First-principles data

Task: estimate the B3PW91 result for 2H-MoSe2 (pressure: 1 GPa).
Answer: calculated direct band gap 2.443 eV
As measured, MoSe2 (P63/mmc) at ambient pressure has a smallest direct gap of 1.47 eV (single crystal, optical absorption).

Task: estimate the GW (G0W0@PBE) result for AlAs (space group F-43m) (on the lattice of AlP).
Answer: calculated direct band gap 3.539 eV
Experiment gives unstrained AlAs (zinc blende, F-43m) a smallest direct gap of 3.03 eV (300 K).

Q: What does HSE06@PBE give for PbSi5C6 (space group P3m1)?
A: The calculated direct band gap is 1.899 eV.

Q: What does GW (G0W0@LDA) give for 2H-WTe2 (space group P63/mmc)?
A: The calculated direct band gap is 1.403 eV.

Task: estimate the HSE06@PBE result for LaY3O6 (space group R3) (+1.2% biaxial strain in the (0001) plane).
Answer: calculated direct band gap 6.010 eV

Task: estimate the HSE06+D3(BJ) result for rock-salt MgSe (space group Fm-3m).
Answer: calculated direct band gap 3.626 eV
When MgSe (zinc blende, F-43m) is measured, the band gap is 4.05 eV (300 K).

Task: estimate the r2SCAN meta-GGA result for a sheet of MgBr2.
Answer: calculated direct band gap 5.764 eV

Task: estimate the HSE06+D3(BJ)-ATM result for Ca2Sc2O5 (space group Ima2).
Answer: calculated direct band gap 5.129 eV

Q: What does RPBE give for HfTi3O8 (space group P2/m) (+2.4% biaxial strain parallel to (001))?
A: The calculated direct band gap is 1.940 eV.

Task: estimate the DFT (PBE) result for ScYN2 (space group P4/mmm) (remark: doubtful: the gap is so narrow that the bands may be crossed or inverted).
Answer: calculated direct band gap 0.066 eV

Q: What does HSE06@PBE give for LiPb2O6I (space group Fm-3m) (+1.5% biaxial strain in the (111) plane)?
A: The calculated direct band gap is 3.920 eV.

Task: estimate the DFT (PBEsol) result for InGaO3 (space group R3c) (+1.5% uniaxial strain along [0001]).
Answer: calculated direct band gap 1.706 eV
In the lab, unstrained InGaO3 (β-Ga2O3 type, C2/m) shows a band gap of 3.3 eV (approximate).

Q: What does r2SCAN meta-GGA give for K2NiF4-type Ca2SiO4 (space group I4/mmm) (+1% biaxial strain in the (110) plane)?
A: The calculated direct band gap is 5.631 eV.

Q: What does PBE0@PBE give for rock-salt BaO (space group Fm-3m) (pressure: 1 GPa)?
A: The calculated direct band gap is 4.261 eV.
In experiments on BaO (NaCl type, Fm-3m) at ambient pressure, the smallest direct gap is 3.98 eV (single crystal, 2 K, direct gap at X point).

Q: What does HSE06@PBE give for HfSi2C3 (space group P3m1)?
A: The calculated direct band gap is 1.825 eV.

Q: What does HSEsol give for Ga2AlN3 (space group P3m1) (+3% biaxial strain parallel to (0001))?
A: The calculated direct band gap is 3.163 eV.
In experiments on Ga2AlN3 (alloy, P63mc), the band gap is 4.09 eV (film, photoluminescence peak).